First-principles data

Rh₃HfB (space group Pm-3m) by r²SCAN+rVV10 → average volume per atom 13.6 Å3/atom
Hf₂Ba₃O₇ (space group I4/mmm) by r²SCAN+rVV10 → elongation of the equilibrium crystal shape 1, flatness of the equilibrium crystal shape 1.662, relative area of the most exposed facet family in the Wulff construction 45 %, weighted surface energy γ̄ (Wulff shape) 1.07 J/m², energy of formation of a 5 nm nanocrystal -3.444 eV/atom, Wulff crystal sphericity 0.85
WO3 (space group P21/c) by DFT-r2SCAN → high-frequency dielectric constant ε∞ (r2SCAN) 5.44 [measured: WO3 (phase not stated): electronic permittivity 5 (298 K, evaporated film)]
FeTiO₃ (iron(II) titanate) (space group Cc) by r²SCAN+U → largest atom-resolved magnetic moment 3.40 μ_B, magnetic polarization J 0.00 T, E(lowest non-FM order) − E(FM) -23 meV per magnetic atom [measured: FeTiO3 (R-3): ordered moment 4 μB (for Fe, approximate, neutron diffraction)]
Zr₄AlN₃ (space group P6₃/mmc) by DFT-PBEsol → ΔHf -1.58 eV/atom
Cd5Al2Te8 (space group I-4m2) by r²SCAN+rVV10 → average volume per atom 33.3 Å3/atom
Li3Ir2Al4 (space group P-3m1) by DFT-r2SCAN → magnetization M 0.00 Bohr magnetons per atom
Fe₃Mo₂Si (space group P6₃/mmc), (11-20) slab by DFT-r2SCAN (remark: on (11−20), N next to Fe, H to Fe and Mo) → DFT-r2SCAN reaction barrier for NH₃ dissociation from the adsorbed molecular precursor 0.91 eV, dissociative chemisorption energy of NH₃ with fragments on neighbouring sites at the r²SCAN level -1.17 eV, r²SCAN transition state energy for dissociative chemisorption of NH₃ -0.092 eV
Ir₃Th (space group Pm-3m), (111) slab by the study of adsorption in the RPA (on RPBE's orbitals and structures) → ΔE_RPA(top − best non-top site) for CO -0.13 eV
RuZrAs (space group P-62m), (21-31) slab by r²SCAN+rVV10 → surface energy γ 2.05 J/m²
Ta₂YN₄ (space group Cmcm), dilute solid solution of silver by DFT-PBEsol → solution energy of Ag on the Y site 2.65 eV, E_sol(Ag_Y) at the solubility limit 2.65 eV, change in supercell volume on replacing one yttrium atom with silver 0.7 Å³
TiCu₂Te₃ (space group C2/m) by the study of doping limits (r²SCAN, against HSE06's band edges) → n-type doping limit below the CBM -0.02 eV, p-type dopability limit above the valence band edge -0.50 eV
wurtzite CdS (space group P63mc) by DD-RSH-CAM → computed Eg (DD-RSH-CAM) 2.87 eV [measured: band gap 2.4 eV (greenockite)]
BeZnGe₂N₄ (space group Pc), (100) slab by DFT-r2SCAN → surface energy γ 1.94 J/m²
GaIn₃O₆ (space group Ia-3), interstitial copper atom by a hydrogen-like model (on r²SCAN's band mass) (remark: a hydrogen-like estimate) → donor level below the CBM 0.02 eV
GdPdCu4 (space group F-43m) by DFT-r2SCAN → largest atom-resolved magnetic moment 7.11 μ_B, magnetic polarization J 1.01 T, magnitude of the spin polarization at the Fermi level 28 %, E(lowest non-FM order) − E(FM) 22 meV per magnetic atom
Ga₃Cu₂Ho₃ (space group Cmcm) by DFT-r2SCAN → K0 86 GPa
ZrSc₈N₆ (space group R-3), temperature: 1600 by PET-MAD → thermal expansion anisotropy (α_max − α_min along the cell axes) from 300 K to 1600 K in MD with a universal potential 2.5 10⁻⁶/K
CdMgSi₂P₄ (space group I-4) by the study of doping limits (r²SCAN, against HSE06's band edges) → n-type doping limit below the CBM -0.21 eV, p-type dopability limit above the valence band edge 0.25 eV, larger of the n-type and p-type doping limits 0.25 eV
CaWO₄ (calcium tungstate) (space group I4₁/a) by DFT-r2SCAN → average volume per atom 13.0 Å3/atom [measured: volume 13.02 Å³/atom (298 K, diffraction)]
Ba2AgZn3 (space group Cm), (10-1) surface by DFT-r2SCAN → surface energy γ 0.40 J/m²
Zn₈Cu₁₆Ge₈OS₃₁ (space group Cm), (201) slab by DFT-r2SCAN (remark: may be polar) → surface energy γ 0.59 J/m²
ZrCd₈Hg₃Se₁₂ (space group P1) by r²SCAN+rVV10 → average volume per atom 29.0 Å3/atom
Ca₂Ge₇O₁₆ (space group P-4b2), gallium-for-germanium substitution by derived from HSE06, and from the study of a defect (r²SCAN, against HSE06's band edges, with one trapped carrier's self-interaction removed) → energy distance of the dopant acceptor level from the valence or conduction band edge, whichever is closer 1.60 eV